DFT results

- SbInSe2Te (R3m): DFT-r2SCAN (remark: doubtful: the gap is so narrow that the bands may be inverted) hole effective mass (harmonic mean over directions) 0.273 m0
- Zr3GeO8 (Amm2): rigid-ion Morse (force field) (remark: without LO-TO splitting) highest-frequency Γ mode without LO–TO splitting 900 cm^-1
- NaK3H4 (Pmmm): PET-OMat-S (machine-learned potential) formation enthalpy -0.19 eV atom⁻¹
- Sc3YAl2N6 (C2/m): DFT-HSE06 calculated band gap 1.51 eV
- rhombohedral Al4C3 (R-3m): PET-MAD-S 1.6+D3(BJ) (machine-learned potential) cell volume per atom 11.4 Å³/atom; vs experimental value: volume 11.42 Å³/atom (diffraction)
- SnSiO4 (C2), at 12 GPa: PET-OMAD-S (machine-learned potential) cell volume per atom 12.0 Å³/atom
- Hf3ZrN4 (Imm2), +1% uniaxial strain along [010]: TPSS N(E) within ~0.2 eV of E$_F$ 0.257 states/eV per atom
- B2 TiRu (Pm-3m): DFT-PBEsol stiffness matrix element C44 94.56 GPa, Poisson's ratio (Voigt–Reuss–Hill average) 0.286, polycrystalline P-wave velocity 6.686 km s⁻¹, shear sound speed (polycrystalline) 3.657 km s⁻¹, elastic Debye temperature θ$_D$ 502.1 K
- rutile GeO$_2$, -2.4% strain applied along the [001] axis: DFT-PBEsol mean lateral strain ε$_{lat}$ 0.885 %
- NaLaTa$_2$O$_7$ (No. 123): HSE06@PBE calculated band gap 4.11 eV
- PAsO$_4$ (No. 62), (001) biaxial strain, ε$_∥$ = -2.4%, ε$_⊥$ = 0: PBE+D3(BJ) lowest zone-center optical phonon frequency (negative if imaginary) 34.04 cm^-1
- Cd$_2$AsCl (No. 166): rSCAN calculated band gap 0.00 eV
- Pt8GeSi7 (Cm): PET-OMAD-S (machine-learned potential) cell volume per atom 15.0 Å³/atom
- cubic ScN: r²SCAN+rVV10 arithmetic mean of the Voigt and Reuss shear moduli 171.6 GPa, Hill-averaged Young's modulus 407.3 GPa, stiffness matrix element C11 431.4 GPa, stiffness matrix element C12 109.8 GPa, stiffness matrix element C44 179.2 GPa
- ordered Mg$_{0.25}$Cd$_{0.25}$Zn$_{0.5}$O (No. 6), +1% strain applied along the [001] axis: PBE+D3 CBM effective mass 0.17 m0
- InAlAsBi (No. 156): PET-MAD-S 1.6 (machine-learned potential) (remark: without LO-TO splitting) highest-frequency Γ mode without LO–TO splitting 342 cm^-1
- VNb5N6 (P-6m2), -2% biaxial strain in the (11-20) plane: DFT-PBE cell volume per atom 10.1 Å³/atom
- MgB$_2$HfO$_6$ (No. 148): DFT (LDA) CBM effective mass 1.86 m0
- ZrW$_3$Si$_2$Ge$_2$ (No. 25): optB88-vdW N(E) within ~0.2 eV of E$_F$ 0.453 states/eV per atom
- CuAg$_7$O$_4$ (No. 166): DFT-PBE a 6.998 Å, length of lattice vector c 15.12 Å, crystal density 6.859 g/cm^3, average nearest-neighbor distance ⟨d$_{NN}$⟩ 2.025 Å, minimum first-shell distance around Ag 2.060 Å, distance from Ag to its farthest first-shell neighbor 2.133 Å
- CaSnO$_2$, 2D form, +0.8% in-plane biaxial strain: DFT-PBE calculated band gap 1.84 eV
- ordered Si$_{0.5}$Sn$_{0.5}$ (No. 156): MACE-MPA-0 (machine-learned potential) cell volume per atom 27.5 Å³/atom
- ordered Cd$_{0.75}$Mg$_{0.25}$S$_{0.5}$Se$_{0.5}$ (No. 35): DFT-PBEsol hole effective mass (harmonic mean over directions) 0.334 m0, arithmetic mean of the Voigt and Reuss shear moduli 16.15 GPa, Hill-averaged Young's modulus 44.18 GPa, Poisson's ratio (Voigt–Reuss–Hill average) 0.367, polycrystalline P-wave velocity 4.060 km s⁻¹
- GaSnTe$_2$ (No. 123): DFT-PBEsol N(E) within ~0.2 eV of E$_F$ 0.513 states/eV per atom, mean magnitude of the group velocity on the Fermi surface 5.926 10⁵ m/s